{"compound": "La₂Pt₃Ag₃", "space_group": "No. 38", "system": "+2.4% isotropic strain within the (001) plane", "method": "r2SCAN meta-GGA", "density of states within about 0.2 eV of the Fermi level [states/eV per atom]": 0.467, "energy relative to the unstrained cell [meV/atom]": 9.900, "mean in-plane stress, positive in tension [GPa]": 2.902}
{"compound": "USbBi", "space_group": "No. 129", "system": "+2.4% isotropic strain within the (001) plane", "method": "LDA+SOC", "net magnetic moment [μB per atom]": 0.00}
{"compound": "Mo₂Al₃", "space_group": "No. 139", "system": "+1.2% isotropic strain within the (001) plane", "method": "PBEsol+DMFT", "largest lasting moment of a d shell in the paramagnet [μB]": 0.060, "largest instantaneous moment of a d shell [μB]": 1.740, "mass enhancement of the quasiparticles": 1.098}
{"compound": "SrCuMnGe₂", "space_group": "No. 119", "system": "uniaxial strain ε = +3% along [001]", "method": "HSE06 hybrid DFT", "remark": "doubtful", "energy relative to the unstrained cell [meV/atom]": 4.670, "uniaxial stress, positive in tension [GPa]": 2.552}
{"compound": "magnesium silicide (Mg₂Si)", "space_group": "No. 62", "system": "uniaxial strain ε = +0.8% along [001]", "lab value": "unstrained Mg2Si (antifluorite, Fm-3m): density 2 g/cm³", "method": "r2SCAN meta-GGA", "lattice constant a [Å]": 6.987, "lattice constant b [Å]": 4.173, "lattice constant c [Å]": 8.044, "density [g/cm³]": 2.172, "mean distance to the nearest neighbour [Å]": 2.695, "shortest distance from Si to its first shell of neighbours [Å]": 2.643}
{"compound": "copper(II) tantalate (CuTa₂O₆)", "space_group": "No. 113", "method": "SevenNet-l3i5 (machine-learned potential)", "lowest optical phonon at the zone centre (negative if imaginary) [cm⁻¹]": 48.74}
{"compound": "VGe2", "space_group": "Pnma", "method": "HSE12", "volume [Å³ per atom]": 14.9}
{"compound": "W₄S₇Te", "space_group": "No. 156", "method": "GFN1-xTB (tight binding)", "shear modulus (Hill average) [GPa]": 44.04, "Young's modulus (Hill average) [GPa]": 108.9, "elastic constant C11 [GPa]": 216.2, "elastic constant C12 [GPa]": 27.81, "elastic constant C13 [GPa]": 17.85}
{"compound": "Zn2Pd6B", "space_group": "Fm-3m", "system": "on the lattice of Mg2Pd6B", "method": "DFT (PBEsol)", "density of states within about 0.2 eV of the Fermi level [states/eV per atom]": 0.542, "shear modulus (Hill average) [GPa]": 45.65, "Young's modulus (Hill average) [GPa]": 124.3, "elastic constant C11 [GPa]": 191.5, "elastic constant C12 [GPa]": 128.0, "elastic constant C44 [GPa]": 58.21}
{"compound": "MgHg₄S₂Se₃", "space_group": "No. 160", "method": "BEEF-vdW", "formation energy [eV per atom]": -0.33}
{"compound": "VMoB₂", "space_group": "No. 8", "method": "r2SCAN meta-GGA", "density of states within about 0.4 eV of the Fermi level [states/eV per atom]": 0.426, "energy relative to the Amm2 order [meV/atom]": 14.55}
{"compound": "tetragonal Heusler MnRh₂Sb", "method": "optB88-vdW", "density of states within about 0.2 eV of the Fermi level [states/eV per atom]": 0.397, "mean Fermi velocity [10⁵ m/s]": 5.039, "spin polarisation near the Fermi level [%]": 6.43, "largest spin moment on one atom [μB]": 3.671}
{"compound": "YbAu3B2", "space_group": "P6/mmm", "method": "r2SCAN meta-GGA", "remark": "doubtful: two programs disagree under PBEsol", "formation energy [eV per atom]": 0.09}
{"compound": "TiMoSe₄", "space_group": "No. 35", "method": "PBEsol+DMFT", "largest lasting moment of a d shell in the paramagnet [μB]": 0.320, "largest instantaneous moment of a d shell [μB]": 1.797, "mass enhancement of the quasiparticles": 1.188}
{"compound": "TaNb₂Se₆H₃", "space_group": "No. 9", "method": "r²SCAN+D3(BJ)", "energy relative to the Cm order with 67% unlike pairs [meV/atom]": 0.000}
{"compound": "Ga₂TeSe", "space_group": "No. 186", "lab value": "GaTe0.5Se0.5 (alloy, monoclinic, C2/m): band gap 1.8 eV (nanostructure, photoluminescence)", "method": "DFT-LDA", "calculated band gap [eV]": 0.31}